Calculated properties

crystal; symmetry; method; atomic volume [Å³ per atom]; measured
AsF₅ (arsenic(V) fluoride); P6₃/mmc, #194; r²SCAN+D4; 14; volume 15.42 Å³/atom (diffraction)
InAs₄Te₇; P-3m1, #164; r²SCAN+rVV10; 28; -
Li₅Mg₂Ag₅; C2/m, #12; r²SCAN; 17; -
NbSe₅; P-1, #2; vdW-DF3-opt2; 24; -
CuInSeS; Cc, #9; HSE06; 23; -
Sr₆CdZr(BO₃)₆; R-3, #148; r²SCAN; 13; -
La₂MgMoO₆; P-1, #2; r²SCAN+U; 13; -
ThRu3C; Pm-3m; r²SCAN; 15; -
monoclinic LiYO2; P21/c; r²SCAN0; 13; volume 12.87 Å³/atom (diffraction)
KSmB₁₂; Fm-3m, #225; r²SCAN; 10; -
Sr3InP3; Pnma; HSE06; 28; volume 27.47 Å³/atom (diffraction)
YPdAg; Pnma, #62; r²SCAN+rVV10; 20; -
Nd₂Zn₁₅Ge₂; R-3m, #166; r²SCAN; 16; volume 16.53 Å³/atom (diffraction)
ZnAlPSe; R3m, #160; r²SCAN+rVV10; 21; -
Li₂ZnGeO₄ (lithium zinc orthogermanate); Pc, #7; r²SCAN+rVV10; 11; -
monoclinic hafnium(IV) oxide; -; r²SCAN; 12; volume 11.53 Å³/atom (diffraction)
ZrCu₂Zn; Fm-3m, #225; r²SCAN; 15; volume 14.75 Å³/atom (diffraction)
SmCuSn; P63/mmc; r²SCAN; 23; -
Pd₄ZnAl₃; R-3m, #166; r²SCAN; 14; -
Sr₂Mg₃H₁₀; C2/m, #12; r²SCAN; 11; -
Ag₂CdSiTeSe₃; Cm, #8; r²SCAN+rVV10; 27; -
Mn₆CoRu; Cmmm, #65; r²SCAN; 13; -
Sc₃ReB₇; Cmcm, #63; r²SCAN; 10; -
Ca₃Ni₄As₄; Immm, #71; r²SCAN; 18; -
Li₂SrPbO₄; I-42m, #121; rev-vdW-DF2; 13; -
Fe13Ir3; P4/mmm; r²SCAN; 12; -
HgMoN₂; P6₃mc, #186; r²SCANh; 12; -
MnVO4; Cmcm; r²SCAN+U; 12; -
Sc₂TiO₅; Cmc2₁, #36; r²SCANh; 12; -
PdTeSe; P3m1; rev-vdW-DF2; 22; -
Ti₄CN₃; I4/mmm, #139; r²SCAN-L; 10; -
BaAu₂GeS₄; I222, #23; r²SCAN+rVV10; 25; -